- ScCoC2 [P4/nmm]: r2SCAN meta-GGA calculated energy gap 0.00 eV
- AuAlS2 [P3m1]: HSE06 hybrid DFT calculated energy gap 2.19 eV
- BaMg4SnSb2 [P4/mmm]: HSEsol calculated energy gap 0.51 eV
- In2W3O12 [P2/c]: DD-r2SCANH with spin-orbit coupling calculated energy gap 5.22 eV
- K2CuAs [Cmcm]: HSE06 hybrid DFT calculated energy gap 1.76 eV
- SrMgSiS4 [I-4]: r2SCAN+rVV10 calculated energy gap 3.22 eV
- BaPa2O6 [Immm]: r2SCAN meta-GGA calculated energy gap 2.93 eV
- CrMoCl6 [P-31m]: HSE06 hybrid DFT calculated energy gap 2.64 eV
- Pb2OF2 [P42/nmc]: r2SCAN+rVV10 calculated energy gap 3.18 eV
- Rb2KNa3As2 [Pn-3m]: HSE06 hybrid DFT calculated energy gap 1.01 eV
- Li2CoS2 [F-43m]: r2SCAN meta-GGA calculated energy gap 1.32 eV
- BeCN2 [Cm]: r2SCAN+rVV10 calculated energy gap 3.57 eV
- CsZn4Sb3 [P4/mmm]: HSE06 hybrid DFT calculated energy gap 0.00 eV
- Pb2HgWO6 [P-1]: r2SCAN meta-GGA calculated energy gap 3.21 eV
- bismuth cobaltate [Cc]: r2SCAN+U calculated energy gap 1.39 eV [measured: BiCoO3 (tetragonal perovskite, P4mm): band gap 1.7 eV (powder, soft X-ray emission and absorption)]
- Sr2GaOsO6 [P4/mmm]: HSE06 hybrid DFT calculated energy gap 2.55 eV